DFT results

KGeO6I (space group P312), +2.4% uniaxial strain along [1-100], other dimensions held by PBEsol -> lowest optical phonon at the zone centre (negative if imaginary) 96.39 cm⁻¹, mean electronic relative permittivity 3.171, long-wavelength refractive index (mean over directions) 1.781
MgLaAu2Zn2 (space group P-3m1) by SCAN+rVV10 -> energy of formation -0.73 eV per atom
In2B3P4As (space group R3m) by PBEsol (remark: without LO-TO splitting) -> top optical phonon 795 cm⁻¹
NaLi₂VO₄ (space group I4̄2m) by PET-MAD-S 1.6 (machine-learned potential) -> lowest optical phonon at the zone centre (negative if imaginary) 134.3 cm⁻¹
MgLa₂FeO₆ (space group R3̄) by PBEsol -> volume 11.3 Å³ per atom
NiAgC4N4 (space group Cmcm) by rVV10 (remark: doubtful: two programs disagree under rVV10) -> largest spin moment on one atom 0.503 μB
wurtzite MgTe (space group P6₃mc), -1% [112̄0] uniaxial strain by r2SCAN -> lattice constant a 4.580 Å, lattice constant c 7.473 Å, density 3.743 g/cm³, mean distance to the nearest neighbour 2.794 Å, shortest distance from Mg to its first shell of neighbours 2.794 Å, longest distance from Mg to its first shell of neighbours 2.803 Å [lab value: unstrained MgTe (P63mc): a = 4.54, c = 7.395 Å; unstrained MgTe (wurtzite, P63mc): density 3.85 g/cm³]
Na₄H₄TeSSe₂ (space group Cm) by r2SCAN -> density 2.836 g/cm³, mean distance to the nearest neighbour 1.906 Å, lattice constant a 8.269 Å, lattice constant b 9.550 Å, lattice constant c 6.894 Å, β of the conventional cell 117.2 °
ordered Ba₀.₅Sr₀.₅As (space group P6̄m2) by PBEsol -> bulk modulus 39 GPa
YNiHgGe₂ (space group I4̄m2), +2.25% equibiaxial strain in (001) by WC -> volume 18.6 Å³ per atom
YHfRuAg (space group P4mm) by r2SCAN -> resistivity times mean free path, ρλ (in the basal plane) 12.26 10⁻¹⁶ Ω m², resistivity times mean free path, ρλ (along c) 12.75 10⁻¹⁶ Ω m²
AlNbO₄ (space group F4̄3m), at a pressure of 4 GPa by PBEsol -> calculated smallest direct gap 5.247 eV
YInGaAlP4 (space group Pm) by PET-OMAD-S (machine-learned potential) (remark: without LO-TO splitting) -> top optical phonon 421 cm⁻¹
SrIn₅ (space group P6/mmm), applied [112̄0]–[0001] shear of +1.12% by HSE06 -> lowest optical phonon at the zone centre (negative if imaginary) 39.12 cm⁻¹
AgAuS₂ (space group C2/m), -1% [100] uniaxial strain by rVV10 (remark: without LO-TO splitting) -> top optical phonon 301 cm⁻¹
Mg2Zn2S3Te (space group Amm2) by PBE0+SOC (remark: without LO-TO splitting) -> top optical phonon 382 cm⁻¹
Pt₃Pb (space group Pm3̄m), constrained to the Pt₃Al lattice by HISS+SOC -> density of states within about 0.2 eV of the Fermi level 0.234 states/eV per atom, mean Fermi velocity 3.528 10⁵ m/s
ordered InGaTe₂.₅S₀.₅ (space group Cm) by r²SCAN+D3(BJ) -> hole mass (harmonic mean over directions) 0.506 m_e, highest zone-centre vibration of the computed cell 255.2 cm⁻¹, energy of mixing from InGaS3 and InGaTe3 in the Cmc21 structure 43.31 meV/atom
NbRuMo₂ (space group P4/mmm) by HSE06 -> elastic constant C13 201.9 GPa, elastic constant C33 402.9 GPa, elastic constant C44 95.71 GPa, Poisson's ratio (Hill average) 0.337, longitudinal speed of sound in a polycrystal 6.232 km/s, transverse speed of sound in a polycrystal 3.093 km/s
Cu₄HgO₅ (space group I4/m) by r2SCAN (remark: doubtful: two programs disagree under PBEsol) -> density 8.456 g/cm³, lattice constant a 7.210 Å, lattice constant c 4.041 Å
Sn4S3Se (space group Pmmm) by WC -> volume 24.9 Å³ per atom
LiAgLuBiTe₄ (space group P2/m) by CAM-B3LYP+SOC -> calculated band gap 2.09 eV
CrZnSn₂O₆ (space group R3) by HSE06 -> volume 11.6 Å³ per atom
K₂ZrF₆ (space group P3̄1m) by LDA -> calculated band gap 6.89 eV